Computed values

According to r²SCAN, RePN4 (space group I-4, No. 82) has an average volume per atom of 19.0 Å³/atom. At the r²SCAN level, Zr5C4N (space group R-3m, No. 166) shows a net magnetic moment μ of 0.00 Bohr magnetons per atom. According to r²SCAN, NbTaCa2O4F2 (space group Pbcm, No. 57) has a G of 74 GPa and a Young modulus of 187 GPa. At the Boltzmann equation in PET-MAD, on a structure that the potential relaxed and DFT didn't level, InCd2AgS4 (space group I-42m, No. 121) (temperature: 300) shows a ratio of coherences' conductivity κC to total lattice thermal conductivity at 300 K (Boltzmann equation, machine-learned force field) of 8.52 %, a four-phonon scattering fraction for heat-carrying phonons at 300 K (BTE, MLIP) of 35.5 %, a phonon mean free path at which the normalized cumulative κL reaches 0.5 (BTE with an MLFF, T = 300 K) of 13.1 nm, a 300 K lattice thermal conductivity (LTC) along a from the Peierls–Boltzmann equation using a machine-learned potential of 1.25 W/mK, a lattice contribution to the thermal conductivity along b at 300 K (Boltzmann transport, ML interatomic potential) of 1.25 W/mK and a c-axis lattice thermal conductivity at 300 K from the Boltzmann transport equation with a machine-learned potential of 1.21 W/mK. At the perturbation theory (r2SCAN) level, PbI2 (space group P63/mmc) (temperature: 600, bands: hse06, carriers: holes, doping: 19) shows an electronic dielectric constant supplied to AMSET of 5.5. According to r2SCAN, quasi-harmonic to first order, FeAl4N5 (space group I-4) has an average linear CTE at 300 K (r2SCAN) of 3.1 ×10⁻⁶ K⁻¹, a mean linear CTE (300–1000 K, r2SCAN) of 4.9 ×10⁻⁶ K⁻¹, an average Grüneisen parameter at 300 K (r2SCAN) of 0.77 and a (∂P/∂T)_V at 300 K (r2SCAN) of 1.87 MPa/K. According to a fit to the RPA's screening (on r2SCAN's bands), Nb3Ir4In2Sb3 (space group P-43m) has a range-separation parameter μ of 1.39 Å⁻¹. At the HSE06 level, AlSbTe (space group Pnma, No. 62) shows a computed lowest direct bandgap of 1.51 eV. At the Boltzmann equation in PET-MAD, on a structure that the potential relaxed and DFT didn't level, anatase-type stannic oxide (temperature: 300) shows a ratio of coherences' conductivity κC to total lattice thermal conductivity at 300 K (Boltzmann equation, machine-learned force field) of 1.27 %, a four-phonon scattering fraction for heat-carrying phonons at 300 K (BTE, MLIP) of 6.6 %, a phonon mean free path at which the normalized cumulative κL reaches 0.5 (BTE with an MLFF, T = 300 K) of 51.2 nm, a 300 K lattice thermal conductivity (LTC) along a from the Peierls–Boltzmann equation using a machine-learned potential of 24.99 W/mK, a lattice contribution to the thermal conductivity along b at 300 K (Boltzmann transport, ML interatomic potential) of 24.99 W/mK and a c-axis lattice thermal conductivity at 300 K from the Boltzmann transport equation with a machine-learned potential of 19.38 W/mK. In experiments on SnO2 (P42/mnm), the thermal conductivity is 98 W/(m K) (along c, 300 K). In experiments on SnO2 (rutile, P42/mnm), the thermal conductivity is 55 W/(m K) (in the basal plane). At the HSE06 level, ScYSi2O4N2 (space group Pbca, No. 61) shows a computed lowest direct bandgap of 4.87 eV and a computed band gap in the presence of spin-orbit coupling of 4.60 eV. At the HSE06 level, NiF2 (nickel difluoride) (space group Pbcn, No. 60) shows a computed bandgap of 6.07 eV. When NiF2 (P42/mnm) is measured, the band gap is 9.0 eV. At the r2SCAN+U level, Nb2VO3 (space group P4/mmm) shows a B0 of 237 GPa. At the r²SCAN level, In3AsSe (space group R3m, No. 160) shows an average volume per atom of 25.2 Å³/atom. According to r2SCAN+rVV10, a SnGa3LiP4(11-20) slab (space group P63mc, No. 186) has a γ_surf of 1.05 J/m². At the r2SCAN+rVV10 level, KGaAl2SnP4 (space group P3m1) shows a formation energy from the elements of -0.56 eV per atom. According to phonons alone in r2SCAN, at 300 K, ZnSc3O (space group Pm-3m, No. 221) has an electronic mean free path ℓ at T = 300 K from r²SCAN, with any spin–orbit coupling correction included of 9.2 nm and a resistivity due to electron-phonon scattering at 300 K of 23.69 uOhm cm.